At the HSE06@PBE level, ordered Cd0.5Zn0.5Te in P-4m2, no. 115 (-2% (001) biaxial strain) shows a theoretical smallest direct gap of 1.464 eV.
At the PBE level, BaSrHfTiO6 in P4/nmm (remark: doubtful) shows a directional harmonic mean hole mass ⟨1/mh*⟩⁻¹ of 1.336 mₑ.
According to PBE, marcasite-type RuTe2 in Pnnm, no. 58 (ε_[100] = +2.4%, uniaxial) (remark: doubtful) has a ΔE vs. the undeformed cell of 5.142 meV atom⁻¹.
At the PBEsol level, ZrTiO4 in P-4m2 shows a lowest optical-branch frequency at the BZ center (negative for an imaginary mode) of -145.0 cm^-1.
According to PBE, GeWO5 in Pmma (+0.5% uniaxial strain along [100]) has an a-axis lattice constant of 6.800 angstrom, a b-axis length of 3.730 angstrom, a unit-cell edge length c of 6.161 angstrom, a crystal density of 7.152 g/cm3, a mean distance to the closest neighbouring atom of 1.899 angstrom and a shortest Ge–neighbor distance in the first coordination shell of 1.865 angstrom.
According to LDA (VWN), β-GaSe in P6_3/mmc, no. 194 has a theoretical smallest direct gap of 0.630 eV. In experiments on GaSe (P63/mmc), the smallest direct gap is 1.97 eV (powder, diffuse reflectance).
At the PBEsol level, rutile O2Ti in P4_2/mnm, no. 136 (+1.2% (001) biaxial strain) shows a ΔE vs. the undeformed cell of 3.033 meV atom⁻¹ and an average in-plane stress (tensile positive) of 4.212 GPa.
According to r²SCAN, As5B4Ga in Cm, no. 8 has a crystal density of 5.307 g/cm3, a mean distance to the closest neighbouring atom of 2.108 angstrom, an a-axis lattice constant of 11.61 angstrom, a b-axis length of 3.491 angstrom, a unit-cell edge length c of 8.610 angstrom and a lattice angle β of the conventional cell of 119.1 °.